{"formula": "Pb2TiVS6", "sg": "Pmm2", "case": "+1.6% biaxial strain in the (001) plane, other dimensions held", "xc": "PET-OMat-S (machine-learned potential)", "remark": "doubtful: it relaxed to a cell whose proportions differ from the given one's by over 8%", "strain energy per atom [meV per atom]": 3.840, "average in-plane stress (tensile positive) [GPa]": 1.508}
{"formula": "ZrTiO4", "sg": "P21/m", "case": "+1.5% biaxial strain in the (100) plane", "xc": "SevenNet-l3i5 (machine-learned potential)", "volume [Å³ per atom]": 11.6}
{"formula": "Ga₂BaAs₂", "sg": "P2₁/c", "case": "(010) biaxial strain, ε = -4.5%", "xc": "PET-OMAD-S (machine-learned potential)", "volume [Å³ per atom]": 23.8, "measured": "unstrained Ga2BaAs2 (P21/c): volume 25.62 Å³/atom (200 K, diffraction)"}
{"formula": "CuAl2-type AuPb₂", "xc": "LDA", "lowest optical phonon frequency at Γ (imaginary shown as negative) [cm^-1]": 38.57}